First-principles data

HSE06+D3(BJ) predicts that 1T-SnSe2 (space group P-3m1) has a computed largest E_g near the Fermi energy of 1.317 eV and a computed energy gap between occupied and unoccupied states of 1.317 eV. Experimentally, SnSe2 (P-3m1) has a band gap of 1.0 eV (1T layered hexagonal (trigonal), optical absorption).
r²SCAN+rVV10 predicts that orthorhombic Al1 Co4 Ti3 (space group Fmmm, No. 69) has a near-Fermi-level density of states (DOS, window half-width ≈ 0.4 eV) of 0.416 states/eV per atom, a spin polarisation near the Fermi level of 86.26 % and a maximum local spin moment of 1.202 μB.